| Compound | Symmetry | Case | Functional | Result | expt. |
|---|---|---|---|---|---|
| Ge53Te | F-43m | - | r²SCANh | energy of formation 0.0 eV/atom | - |
| Ge2Si(100) surface | P-42m | - | DFT-r2SCAN | surface energy 1.3 J/m2 | - |
| Na2LiSb | F-43m | - | DFT-HSE06 | computed least direct gap 1.69 eV | - |
| Y2MoO6 | P321 | - | r²SCAN+U | density 5.19 g/cm³; energy above competing phases 51 meV/atom | - |
| BaInO3 | Pm-3m | - | DFT-r2SCAN | volume 15 Å³/atom | - |
| Fe2GaB2H | Cmmm | - | DFT-r2SCAN | density 6.89 g/cm³; energy above competing phases 234 meV/atom; cohesive energy 4.43 eV/atom; states at Fermi level 0.33 per eV per atom | - |
| Hg3Zn2Be5Te10 | C222 | - | r²SCAN with spin-orbit coupling | spin splitting at the conduction edge in r2SCAN 0.000 meV; linear coefficient of the conduction edge's spin splitting in r2SCAN 0.23 eV Å; share of Rashba's pattern in the conduction edge's spins in r2SCAN 0.00 %; share of the conduction edge's spins on one axis in r2SCAN 78 %; overall share of the conduction edge's spins on one axis in r2SCAN 78 %; valley splitting of the valence edge in r2SCAN 0.000 meV | - |
| Y3Pt | Pnma | - | DFT-r2SCAN | energy of formation -0.8 eV/atom | - |
| BiScO3 (bismuth scandate) | R3c | - | DFT-r2SCAN | volume 14 Å³/atom | BiScO3 (C2): volume = 13.73 Å³/atom (diffraction) |
| KBa3Ga5Se10Cl2 | P1 | - | r²SCAN+U ΔSCF, scaled to measurement | estimated energy of Ce³⁺'s lowest 4f-5d absorption 3.06 eV | - |
| Zr2O3 | P42/nmc | (103) surface | DFT-r2SCAN | surface energy 1.7 J/m2 | - |
| IrOs2O6 | Pbcn | - | DFT-r2SCAN | energy of formation -0.9 eV/atom | - |
| Sr6Cr2Ge3MoO18 | P-3m1 | - | DFT-r2SCAN | volume 11 Å³/atom | - |
| Ba2LuHfHO5 | P4/mmm | - | r²SCAN+U ΔSCF, scaled to measurement | estimated energy of Ce³⁺'s lowest 4f-5d absorption 1.94 eV | - |
| Ca4IrO6 | R-3c | - | DFT-r2SCAN | energy of formation -2.6 eV/atom | - |
| Ba12In3O4 | Im-3 | - | r²SCAN+rVV10 | net moment 0.0 μB/atom | - |